First-principles data

RbGaF₄ (I4̄m2, No. 119) by DFT (PBEsol) -> V/N 18 Å³ per atom
TiSnAs₂Se₂ (Imm2, No. 44) by DFT (PBE) -> heat of formation -0.4 eV atom⁻¹
Lu3Mn3Ga2Si (P-6), spins ferromagnetic by DFT (PBEsol) -> net magnetization 0.8 μB/atom
GeSc₂SeTe₃, freestanding sheet by PW91 -> calculated band gap 0.0 eV
beta-MnNi, +2.4% biaxial (110) strain at constant perpendicular cell length by DFT (PBE) (remark: not the ground state) -> density of electronic states g(E) within roughly 0.4 eV on either side of the Fermi level 0.851 states/eV per atom, maximum local spin moment 3.425 μ_B, strain energy per atom 13.18 meV atom⁻¹, ⟨σ∥⟩ (tension positive) 7.151 GPa
RbLiTaNbO6 (R3m) by DFT (PBEsol) -> ρ 5.987 g/cm³, nearest-neighbor distance averaged over all atoms 2.002 Å, unit-cell parameter a 5.621 Å, c 14.06 Å, mean distance d_avg of the 12 nearest atoms from the Rb site 2.834 Å
orthorhombic tridymite (SiO2) (C2221), +0.8% uniaxial strain along [100] by DFT (PBE) -> lowest q = 0 optical phonon frequency ν_opt (minus sign if imaginary) 33.07 1/cm
NiPt (R3̄m, No. 166), ε_[0001] = +2.4%, uniaxial by MACE-MPA-0 (machine-learned potential) -> V/N 14 Å³ per atom
SnO, freestanding sheet by DFT (PBE) -> ionisation energy 5.3 eV
Co4HfZrSi4 (C2/m) by DFT (PBEsol) -> heat of formation -0.9 eV atom⁻¹
Cu₃PSb (P6̄m2, No. 187), under 15 GPa by DFT (PBEsol) -> unit-cell parameter a 3.771 Å, c 6.589 Å, ρ 7.028 g/cm³, nearest-neighbor distance averaged over all atoms 2.189 Å, d_min(P–first shell) 2.093 Å, maximum distance from P to its first-shell neighbors 2.177 Å
Zr₄ZnGeC₂ (P6̄m2, No. 187) by DFT (PBE) -> V/N 17 Å³ per atom
hcp Ru (P63/mmc), -3.6% biaxial strain in the (11-20) plane by DFT (LDA) -> density of electronic states g(E) within roughly 0.2 eV on either side of the Fermi level 0.725 states/eV per atom, mean Fermi velocity ⟨vF⟩ 7.018 10⁵ m/s, strain energy per atom 88.64 meV atom⁻¹, ⟨σ∥⟩ (tension positive) -30.68 GPa
ScIn₃O₆ (Cm, No. 8) by optB86b-vdW -> electron effective mass 0.25 m0
InS (R3m, No. 160) by PBE+D3(BJ) -> calculated Eg (direct) 0.756 eV; vs experimental value: InS (Pnnm): smallest direct gap = 2.44 eV (single crystal, 300 K, optical measurements)
HfWN₂ (P6̄m2, No. 187) by DFT (PBEsol) -> ρ 15.04 g/cm³, nearest-neighbor distance averaged over all atoms 2.191 Å, unit-cell parameter a 2.919 Å, c 5.838 Å, mean distance d_avg of the 6 nearest atoms from the W site 2.150 Å
orthorhombic MgSiN₂ (Pna2₁, No. 33) by HSE06@PBE -> calculated band gap 5.5 eV; vs experimental value: band gap = 5.6 eV (wurtzite-type superstructure, orthorhombic, powder, X-ray absorption and emission spectroscopy)
tetragonal SrHfO₃ by DFT (LDA) (remark: doubtful: it includes the strain energy of another functional's geometry) -> heat of formation -3.8 eV atom⁻¹; vs experimental value: SrHfO3 (Pnma): formation enthalpy = -426.26 kcal/mol (298 K)
Si (Ia3̄, No. 206) by GFN1-xTB (tight binding) -> V/N 20 Å³ per atom; vs experimental value: volume = 18.26 Å³/atom (diffraction)
InGaSeTe (R3m, No. 160), -2% (0001) biaxial strain by SevenNet-0+D3(BJ) (machine-learned potential) -> strain energy per atom 3.753 meV atom⁻¹, ⟨σ∥⟩ (tension positive) -1.038 GPa
V4CuAs (P4/mcc) by DFT (PBE) -> heat of formation 0.0 eV atom⁻¹
Mg₂C₂O₃S₃ (C2, No. 5) by PBE0@PBE -> calculated Eg (direct) 4.741 eV
YIn4N5 (I4/m), -1.5% biaxial strain in the (001) plane by DFT (LDA) -> hole effective mass mh* harmonically averaged over directions 0.692 m0
MnCdNF (P6̄m2, No. 187), under 5 GPa by DFT (LDA) -> net magnetization 1.2 μB/atom